According to DFT-LDA, a (1 0 0) slab of ordered In0.6Al0.4As in Imm2 (6.3 Å slab) has an electron affinity (EA) of 4.92 eV. According to RPBE+D3, a sheet of Sb2S3 in C2/m (1 layer) has an electron affinity (EA) of 4.50 eV. According to GGA-PBEsol, neutral Te_Ge in a sheet of GST124 (28-atom host supercell) (remark: doubtful) has an electron affinity (EA) of 4.18 eV. As measured, CdS (P63mc) has an electron affinity of 4.8 eV (single crystal, photoemission). According to GGA-PBE, a (10-10) slab of wurtzite cadmium sulphide (7.3 Å slab) has an electron affinity (EA) of 4.35 eV. At the HSE level, neutral V_C in a sheet of germanium carbide (32-atom host supercell) (remark: doubtful) shows an electron affinity (EA) of 4.02 eV. According to HSE, a 2D sheet of GaInSeTe in P3m1 (N = 2 layers) (remark: doubtful) has an electron affinity (EA) of 3.96 eV. When KCl (Fm-3m) is measured, the electron affinity is 0.38 eV (single crystal, additively coloured crystal with K colloids, 300-450 C, assuming metal work function 2.2 eV, electronic conductivity temperature dependence). At the PBE+D3 level, a (0 0 1) slab of sylvite (potassium chloride) (12.5 Å slab) shows an electron affinity (EA) of 1.16 eV. According to DFT-LDA, a 2D sheet of BiSbTe3 has an electron affinity (EA) of 4.80 eV. At the HSE level, a (10-11) slab of boron subarsenide (B6As) (9.7 Å slab) (remark: doubtful: the step to a band edge, which was taken from another method's bands, may not hold here) shows an electron affinity (EA) of 4.99 eV. At the GGA-PBEsol level, the (11-20) surface of 2H-SiC in P63mc (7.7 Å film, hydrogen-capped) shows an electron affinity (EA) of 2.22 eV. According to PBE+D3(BJ), a 2D sheet of hexagonal gallium(II) telluride (N = 4 layers) has an electron affinity (EA) of 4.22 eV. At the RPBE level, the (100) surface of SnGeO4 in I-4m2 (3.9 Å film) shows an electron affinity (EA) of 5.06 eV. According to optB88-vdW, a (1 0 0) slab of ordered In0.8Ga0.2P in Imm2 (6.1 Å slab) has an electron affinity (EA) of 4.66 eV. In the lab, the (100) surface of Ga2O3 (C2/m) shows an electron affinity of 4 eV (single crystal, (100) face, photoemission spectroscopy). At the DFT-LDA level, a (1 0 0) slab of beta-gallium(III) oxide (17.9 Å slab) shows an electron affinity (EA) of 5.20 eV. Experimentally, CdTe (F-43m) has an electron affinity of 4.28 eV (p-type). According to WC, a (10-10) slab of wurtzite cadmium telluride (11.9 Å slab) has an electron affinity (EA) of 4.02 eV. Experimentally, the (10-10) surface of ZnO (P63mc) has an electron affinity of 4.6 eV ((10-10) face). According to DFT-LDA, the (10-10) surface of wurtzite ZnO in P63mc (5.7 Å film) has an electron affinity (EA) of 4.96 eV. At the r²SCAN level, a (11-20) slab of Bi2LuPt2Sc in R3m (4.7 Å slab) shows an electron affinity (EA) of 3.62 eV. According to PBE0@PBE, As_Se in a sheet of ordered AlTe0.5Se0.5 (substituted fraction x = 1/9) (remark: doubtful) has an electron affinity (EA) of 4.53 eV. According to GGA-PBE, the (100) surface of Hg4ZnTe5 in I-4m2 (9.3 Å film) has an electron affinity (EA) of 4.32 eV. At the PW91 level, a (11-20) slab of AlGa2Sb3 in P3m1 (8.8 Å slab) shows an electron affinity (EA) of 3.78 eV. According to HSE06@PBE, a 2D sheet of ordered InSe0.5S0.5 in P2_1/m (N = 2 layers) has an electron affinity (EA) of 3.65 eV. According to GGA-PBEsol, a (11-20) slab of GaIn2P2Sb in P3m1 (4.3 Å slab) has an electron affinity (EA) of 3.60 eV. At the GGA-PBEsol level, a (0 0 1) slab of K2NiF4-type Ba2O4Zr (6.7 Å slab) shows an electron affinity (EA) of 1.07 eV. At the GGA-PBEsol level, the (111) surface of C in Fd-3m (4.1 Å film, hydrogen-capped) shows an electron affinity (EA) of 1.06 eV.